DFT results

compound; space group; case; functional; remark; highest optical phonon frequency at Γ [1/cm]; lab value
Ga3AlAs4; R3m; -; GGA-PBEsol; without LO-TO splitting; 367; -
CsO; Immm, no. 71; +1.2% (001) biaxial strain; GGA-PBEsol; without LO-TO splitting; 834; unstrained CsO (Immm): highest zone-centre phonon = 742 cm⁻¹ (by Raman scattering)
beta-Sn; I41/amd; at 3 GPa; GFN1-xTB (tight binding); without LO-TO splitting; 217; Sn (beta-Sn, body-centred tetragonal, I41/amd) at ambient pressure: highest zone-centre phonon = 125.1 cm⁻¹ (300 K, Raman scattering)
HT-CoLiO₂; -; +1.5% equibiaxial strain in (0001), other strain components zero; RPBE; without LO-TO splitting; 546; unstrained CoLiO2 (rhombohedral layered, R-3m): highest zone-centre phonon = 595 cm⁻¹ (Raman spectroscopy)